First-principles data

antifluorite Mg2Sn (Fm-3m) was studied in MACE-MPA-0 (machine-learned potential), where its volume per atom equals 26 Å³/atom. Experiment gives it a volume of 25.73 Å³/atom (diffraction).
K4CrPtF12 (R-3m) (+0.5% biaxial strain in the (0001) plane) was studied in r2SCAN meta-GGA, where its volume per atom equals 15 Å³/atom.